Calculated properties

Crystal  Space group  System  Functional  Theoretical E_gap [eV]  experiment
Fe2Si  P-3m1  -0.8% uniaxial strain along [0001]  HSE12  0.00  -
Si3Ge5  R3m  -  B3PW91  1.46  -
Bi2SiN2O2  P-3m1  on the lattice of Bi2CN2O2  DFT (r2SCAN)  0.69  -
CaGa2S4  I422  -  GW (G0W0 from HSE06)  4.63  CaGa2S4 (orthorhombic, Fddd): band gap 4.2 eV
Hf2SnS4Te2  P3m1  -0.8% biaxial strain in the (0001) plane  r2SCAN+D3(BJ)  0.00  -
NbW2S3Se3  P3m1  -  rev-vdW-DF2  0.00  -
PtPdGe2  Pmn21  +1.5% biaxial strain in the (001) plane, other dimensions held  hybrid DFT (HSE06)  0.00  -
NiCu6Zn  P4/mmm  +1.5% biaxial strain in the (001) plane  hybrid DFT (HSE06)  0.00  -
TiNbN2  P4/mmm  +1.6% biaxial strain in the (001) plane, other dimensions held  DFT (PBEsol)  0.00  -
ZrPdAuIn  F-43m  -1% biaxial strain in the (111) plane  DFT (PBEsol)  0.00  -
Y2Co2CIn2  C2/m  -  MGGAC  0.00  -
Re3Ru  Imm2  -3.6% uniaxial strain along [001], other dimensions held  DFT (r2SCAN)  0.00  -
ordered K0.5Li0.5NbO3  Amm2  -  hybrid DFT (HSE06)  3.77  -
LaPd2Ga  P63/mmc  -  PBEsol+SOC  0.00  -
Lu3AlO  Pm-3m  -  DFT (r2SCAN)  0.00  -
NaBeAs  P63/mmc  -  HSE12s  1.98  -
LiAgSiSSe2  P21  -  hybrid DFT (HSE06)  2.91  -
Mn3FeCo2Ni6  Pmm2  +2% biaxial strain in the (001) plane  hybrid DFT (HSE06)  0.00  -
cubic perovskite LaMnO3  -  -  LAK  0.00  LaMnO3 (orthorhombic perovskite, Pnma): band gap 1.3 eV
β-Ga2Se3  Cc  +3.6% shear strain between [100] and [010]  DFT (PBEsol)  1.05  unstrained Ga2Se3 (β, Cc): band gap 1.98 eV (300 K, electrical)
AsCl5  P63/mmc  -  rev-vdW-DF2  0.71  -
NiPd3  P4/nmm  -  MS2  0.00  -
YSb2  P4/nmm  -  hybrid DFT (HSE06)  0.00  -
CdBr2  -  2D sheet, -1% uniaxial strain in its plane, at right angles to a shortest lattice vector  DFT (PBEsol)  3.31  -
CuScS2  P-4m2  -  DFT (PBEsol)  1.27  CuScS2 (P3m1): band gap 2.05 eV (powder, diffuse reflection spectroscopy)
Cd4Sn3S2Te5  Cm  -  hybrid DFT (HSE06)  0.81  -
Fe9Al8In4  P1  +1.5% biaxial strain in the (100) plane  hybrid DFT (HSE06)  0.00  -
ordered Hf0.5Zr0.5IrCoIn  P-4m2  -2.4% biaxial strain in the (001) plane  HSE03  0.00  -
Nb5Ni2  I4/mmm  -  hybrid DFT (HSE06)  0.00  -
Ba3ZrTi2O9  Pmm2  at 3 GPa  DFT (r2SCAN)  2.60  -
FeZnZr2O6  R3  -  PBEsol+DMFT  2.28  -
C2ZnN2S2  C2/m  at 0.5 GPa  LDA+U  1.16  -